DFT results

formula, symmetry, case, experiment, functional, result
trigonal KZnAsCl6, "P312, No. 149", -, -, r2SCAN+rVV10 shifted to the HSE06 gap, refractive index at 589 nm (across c) 2.02; refractive index at 589 nm (along c) 1.97
rhombohedral Cd2MnNpO6, "R-3, No. 148", -, -, hybrid DFT (HSE06), theoretical least direct gap 2.07 eV
Gd3AcV4O16, C222, -, -, DFT (r2SCAN), hole mass (along b) 3.0 m_e; hole mass (along c) 3.5 m_e; hole mass (along a) 6.3 m_e
Ni8Pd2Cu, P-1, -, -, DFT (r2SCAN), volume 11.5 Å³/atom
Sr6Ga2Sn, Immm, 119Sn Mössbauer spectrum, -, DFT (r2SCAN), mean isomer shift against CaSnO3 or SnO2 1.98 mm/s
NaZn2GaCl6, C2/c, -, -, r2SCAN+rVV10, mean Bader basin volume (Na) 9.4 Å³; mean Bader basin volume (Zn) 12.8 Å³; mean Bader basin volume (Ga) 23.0 Å³; mean Bader basin volume (Cl) 33.0 Å³
cubic CaLaInGa, "F-43m, No. 216", -, -, DFT (r2SCAN), energy of formation -0.57 eV/atom
tetragonal La2PdCu3P4, "P-4m2, No. 115", -, -, DFT (r2SCAN), unscreened plasma energy of free electrons 3.94 eV; least unscreened plasma energy over polarisations 2.05 eV; lowest plasmon 15.63 eV; sunlight absorbed by an opaque piece 49 %; daylight through a 10 nm film 24 %; width of hyperbolic range 0.00 eV
RbK2NaH4, Cmcm, -, -, r2SCAN shifted to the HSE06 gap, refractive index at long wavelengths 1.58; electronic permittivity 2.50; refractive index at 589 nm 1.63; birefringence at long wavelengths 0.003; birefringence at 589 nm 0.005; Abbe number 18
TiMnRhAl, I-4m2, -, -, DFT (r2SCAN), bulk modulus 146 GPa
monoclinic CuPO4, "Cc, No. 9", -, -, r2SCAN+rVV10, distance to the next valence band 0.08 eV
tetragonal SrPdAl3, "I4mm, No. 107", -, -, DFT (r2SCAN), colour CIELAB (L*) 84; colour CIELAB (a*) 1; colour CIELAB (b*) 14; colour CIELAB (C*) 14
hexagonal Y5CuBi3, "P-62m, No. 189", -, -, r2SCAN+rVV10, nearest neighbours (Cu–Cu) 2.75 Å; nearest neighbours (Y–Cu) 2.79 Å; nearest neighbours (Y–Bi) 3.14 Å; nearest neighbours (Y–Y) 3.21 Å
Sc8As3PSe3, R-3m, -, -, DFT (r2SCAN), reflectance (450 nm) 35 %; reflectance (550 nm) 27 %; reflectance (633 nm) 23 %; reflectance (650 nm) 27 %
Ca4Cu3Al, Pmm2, -, -, DFT (r2SCAN), interband ε2 (3 eV) 4.1; interband ε2 (5 eV) 3.0
tetragonal SrNiCmO4, "I4mm, No. 107", -, -, r2SCAN+U, volume 12.6 Å³/atom
tetragonal Y2Cu2Ag, "P4/mbm, No. 127", -, -, DFT (r2SCAN), interband ε2 (3 eV) 9.3; interband ε2 (5 eV) 5.4
triclinic C5H8N6O, "P-1, No. 2", -, -, hybrid DFT (HSE06), theoretical band gap 4.16 eV
orthorhombic TaCuGa, "Amm2, No. 38", -, -, DFT (r2SCAN), energy of formation -0.22 eV/atom
La3Rh7Ge2, R-3m, -, -, DFT (r2SCAN), unscreened plasma energy of free electrons 2.87 eV; least unscreened plasma energy over polarisations 2.56 eV; lowest plasmon 10.53 eV; plasmonic quality −ε1/ε2 at 633 nm 0.23; sunlight absorbed by an opaque piece 38 %; daylight through a 10 nm film 21 %
rhombohedral K10PbHf3Mo12O48, "R-3, No. 148", -, -, DFT (r2SCAN), mean Bader basin volume (K) 20.9 Å³; mean Bader basin volume (Pb) 21.2 Å³; mean Bader basin volume (Hf) 9.9 Å³; mean Bader basin volume (Mo) 11.0 Å³; mean Bader basin volume (O) 17.7 Å³
tetragonal NbIn, "I4/mmm, No. 139", -, -, DFT (r2SCAN), volume 21.3 Å³/atom
tetragonal Y5PdCu4, "P4/mmm, No. 123", -, -, DFT (r2SCAN), interband ε2 (0.5 eV) 59; interband ε2 (0.75 eV) 49; interband ε2 (1 eV) 26; interband ε2 (1.25 eV) 15; interband ε2 (1.5 eV) 8.8; interband ε2 (2 eV) 5.6
trigonal terbium oxyselenide, "P-3m1, No. 164", -, -, r2SCAN shifted to the HSE06 gap, refractive index at 589 nm (across c) 2.31; refractive index at 589 nm (along c) 2.34
rhombohedral sodium manganese trichloride, "R-3, No. 148", -, -, r2SCAN+U, distance to the next valence band of its spin 0.00 eV
orthorhombic Rb2SnTeS5, "Cmc21, No. 36", -, -, r2SCAN+rVV10, field gradient Vzz (Sn) -13.4 ×10²¹ V/m²; field gradient's asymmetry (Sn) 0.12; field gradient Vzz (Te) -30.1 ×10²¹ V/m²; field gradient's asymmetry (Te) 0.09
orthorhombic Sr3Al3Ge2, "Cmcm, No. 63", -, -, DFT (r2SCAN), energy of formation -0.48 eV/atom
trigonal Co2PtSb6, "P-31m, No. 162", -, -, DFT (r2SCAN), mean interband ε2 from 800 to 2500 nm 20
triclinic C7H9Cl4Hg2NO, "P-1, No. 2", -, "volume 13.79 Å³/atom (150 K, diffraction)", r2SCAN+rVV10, volume 13.3 Å³/atom
LaPdSn3, Cmmm, -, -, DFT (r2SCAN), mean interband ε2 from 800 to 2500 nm 28
tetragonal europium dicarbide, "I4/mmm, No. 139", -, -, DFT (r2SCAN), interband ε2 (3 eV) 1.3; interband ε2 (5 eV) 2.8
monoclinic GeSiON2, "P21, No. 4", -, -, DFT (r2SCAN), field gradient Vzz (O) 10.7 ×10²¹ V/m²; field gradient's asymmetry (O) 0.16; quadrupole coupling size (O) 6.62 MHz; highest NQR line (O) 1.98 MHz